When SrCaFeGeO6 [No. 216] (using the SrCaFeSnO6 cell parameters) is calculated with DFT (r2SCAN), the density of states within about 0.2 eV of the Fermi energy is 0.310 states/eV per atom, the spin polarisation in the vicinity of the Fermi level is 25.72 % and the max. atomic spin moment m_s is 3.601 Bohr magnetons.

When NaCaClBr2 [No. 63] is calculated with DFT (PBEsol), the orientationally averaged effective hole mass (harmonic average) is 1.287 m0, the shear modulus (VRH average) is 8.25 GPa, the polycrystalline Young's modulus (Hill) is 22.12 GPa, the Poisson's ratio from the Hill-averaged bulk and shear moduli is 0.341 and the longitudinal sound velocity v_l (polycrystalline) is 3.282 km/s.

When Hf3TiCu6 [No. 38] (using the Hf3TiPt6 cell parameters) is calculated with DFT (PBEsol), the density of states within about 0.2 eV of the Fermi energy is 0.838 states/eV per atom, the spin polarisation in the vicinity of the Fermi level is 0.24 % and the max. atomic spin moment m_s is 0.502 Bohr magnetons.

We ran PET-OMat-S (machine-learned potential) on SbB3P3As [No. 8] and found that its lowest optical phonon frequency at Γ (imaginary shown as negative) is 43.30 cm^-1.

When ScHI2 [No. 160] is calculated with rVV10, the m_e* is 1.05 m0.

When Sn5GePb4 [Cm] is calculated with DFT (r2SCAN), the volume is 36.6 Å³/atom.

We ran HSEsol+SOC on CoGe2 [No. 136] (+3% equibiaxial strain in (001), other strain components zero) and found that its calculated E_gap is 0.00 eV. Measurements on unstrained CoGe2 (phase not stated) find a band gap of 0 eV (metallic, no gap).

When Hg3Zn5S7Se [No. 156] is calculated with PBE0@PBE, the calculated smallest valence-to-conduction band gap at the same k-point is 1.890 eV.

When Cu4Se3 [No. 141] is calculated with MS-B86bl (remark: doubtful: it includes the strain energy of another functional's geometry), the ΔH_f is 0.12 eV atom⁻¹.

When PdNi2BiIn6 [No. 6] is calculated with DFT (r2SCAN), the density of states within about 0.2 eV of the Fermi energy is 0.405 states/eV per atom.

We ran PBEsol+DMFT on CrBi4Te7 [C2/m] (+0.8% biaxial strain in the (010) plane) and found that its maximum long-time d-shell magnetic moment in the paramagnetic phase is 4.013 Bohr magnetons and its maximum equal-time d-shell moment is 4.134 Bohr magnetons.

We ran DFT (PBEsol) on ilmenite NiTiO3 [R-3] (at 8 GPa) and found that its net spin moment is 0.40 Bohr magnetons per atom. When NiTiO3 (R-3) at ambient pressure is measured, the saturation moment per atom is 0.446 μB (in a saturating field, 1.5 K, pulsed-field magnetisation).

When VCd3 [No. 221] is calculated with MACE-MPA-0 (machine-learned potential) (remark: not the ground state), the volume is 19.8 Å³/atom.

When V3Ni2GeSi4 [No. 38] is calculated with DFT (r2SCAN), the volume is 12.5 Å³/atom.

We ran DFT (PBEsol) on Co7Ni [No. 139] (remark: doubtful: it relaxed to a cell whose proportions differ from the given one's by over 8%) and found that its net spin moment is 1.55 Bohr magnetons per atom.

We ran HSEsol on NpGa3 [No. 123] (+1.5% axial strain in the [110] direction) (remark: not the ground state) and found that its calculated E_gap is 0.00 eV.